Simulation summary

According to DFT-HSE06, Zn2GeSiSb4 (space group I-4) has a calculated least direct gap of 0.87 eV and a calculated band gap with spin-orbit coupling of 0.51 eV.
At the HSE06+D3 level, HgAu2GeTe2Se2 (space group C2) shows a calculated least direct gap of 1.76 eV, a calculated band gap with spin-orbit coupling of 1.46 eV, a density of 8.56 g/cm³ and an energy above competing phases of 108 meV/atom.
According to HSE06+D3, AlGeTe3 (space group P-31m) has a calculated least direct gap of 1.55 eV, a calculated band gap with spin-orbit coupling of 1.13 eV, a density of 5.78 g/cm³ and an energy above competing phases of -18 meV/atom.
According to DFT-HSE06, LaTiO2N (space group I212121) has a calculated least direct gap of 2.35 eV, a density of 6.36 g/cm³ and an energy above competing phases of 22 meV/atom.
According to DFT-HSE06, In3AlAs4 (space group P-43m) has a calculated least direct gap of 1.04 eV.
At the DFT-HSE06 level, tellurobismuthite (Bi2Te3) shows a calculated least direct gap of 0.87 eV. In the lab, it shows a smallest direct gap of 0.18 eV.
At the DFT-HSE06 level, Ga2AlN3 (space group Imm2) shows a calculated least direct gap of 3.81 eV and a calculated band gap with spin-orbit coupling of 3.81 eV. Measurements on Ga2AlN3 (alloy, P63mc) find a band gap of 4.09 eV (film, photoluminescence peak).
At the DFT-HSE06 level, MgAlAsTe (space group R3m) shows a calculated least direct gap of 1.77 eV and a calculated band gap with spin-orbit coupling of 1.50 eV.
At the r2SCANh level, Ag8AlAs7Se16 (space group P-1) shows a calculated least direct gap of 1.11 eV, a density of 6.22 g/cm³ and an energy above competing phases of 84 meV/atom.
According to DFT-HSE06, olivine-type Mg2SiS4 has a calculated least direct gap of 4.02 eV.
At the DFT-HSE06 level, CdZn4Te4Se (space group Imm2) shows a calculated least direct gap of 2.03 eV.
According to DFT-r2SCAN, CaAgBi (space group P63mc) has a calculated least direct gap of 0.10 eV.
According to DFT-r2SCAN, Ga2AlAsSe3 (space group Cm) has a calculated least direct gap of 0.88 eV.
According to DFT-HSE06, monoclinic CuNb2O6 (space group P21/c) has a calculated least direct gap of 3.73 eV, a density of 5.55 g/cm³ and an energy above competing phases of -2 meV/atom. When CuNb2O6 (phase not stated) is measured, the density is 5.6 g/cm³.
According to DFT-r2SCAN, BeCdGe2As4 (space group I-4) has a calculated least direct gap of 0.72 eV.
According to r2SCANh, Mg8Hg3CdS12 (space group P1) has a calculated least direct gap of 2.92 eV, a calculated band gap with spin-orbit coupling of 2.91 eV, a density of 3.80 g/cm³ and an energy above competing phases of 29 meV/atom.